DFT results

| formula | space group | system | functional | remark | result | lab value |
|---|---|---|---|---|---|---|
| CdO6Sc2Sn | R3 | in the MgSc2SnO6 lattice | HSE | - | CBM effective mass 0.42 m₀ | - |
| GeSb2Te4 | I-4m2 | - | r²SCAN | - | volume per atom 31.8 Å3/atom | - |
| AgGa2PSe2 | I-4m2 | - | LDA | doubtful: the gap is so narrow that the bands may be crossed or inverted | calculated band gap 0.13 eV | - |
| alpha-O3U | P-3m1 | - | DD-r²SCANH | - | calculated lowest direct bandgap 3.270 eV | O3U (P21): band gap = 2.17 eV (experimental value quoted from Idriss) |
| Co2CrGa2Ir2Zn | P4mm | - | PBEsol+DMFT | - | largest long-lived d-shell local moment in the paramagnetic state 2.644 μB; maximum instantaneous local moment of a d shell 3.057 μB | - |
| HfNi6Sb | P4/mmm | - | r²SCAN | - | electronic density of states near the Fermi level (within about 0.2 eV) 0.460 states/eV per atom | - |
| paramelaconite (Cu4O3) | - | +1.5% uniaxial deformation along [100], cell otherwise fixed | r²SCAN | - | net magnetization 0.28 Bohr magnetons per atom | - |
| Ni4W3 | I4/mmm | - | r²SCAN | - | electronic density of states near the Fermi level (within about 0.2 eV) 0.896 states/eV per atom | - |
| Fe | Fm-3m | +0.5% uniaxial strain along [111] | WC | - | electronic density of states near the Fermi level (within about 0.2 eV) 1.613 states/eV per atom; average vF 3.773 10⁵ m/s; DOS spin polarization near EF -9.25 % | - |
| As4Zr3 | I-43d | - | rSCAN | - | electronic density of states near the Fermi level (within about 0.4 eV) 0.216 states/eV per atom | - |
| AlNiPdTi | P-6m2 | under biaxial strain of -2% in the (10-10) plane | GGA-PBEsol | doubtful: the differences between the cells may be largely numerical noise or rounding | electronic density of states near the Fermi level (within about 0.2 eV) 0.713 states/eV per atom | - |
| K2CN2 | I4/mmm | - | rSCAN | doubtful: it includes the strain energy of another functional's geometry | formation enthalpy -0.56 eV atom⁻¹ | - |
| O5Sr4Zn | I4 | - | EV93 | doubtful | directionally averaged hole effective mass (harmonic mean) 1.702 m₀ | - |
| MgSc2Fe | P4/mmm | +1% biaxial strain in the (001) plane | revTPSS | - | calculated band gap 0.00 eV | - |
| C3H9IPb | P21/m | - | rVV10 | - | shear modulus (VRH average) 4.69 GPa; Hill-averaged Young's modulus 12.14 GPa; Poisson's ratio (Hill) 0.295 | - |
| MgCrF5 | C2/c | spins up-up-down-down | WC | - | net magnetization 0.00 Bohr magnetons per atom | - |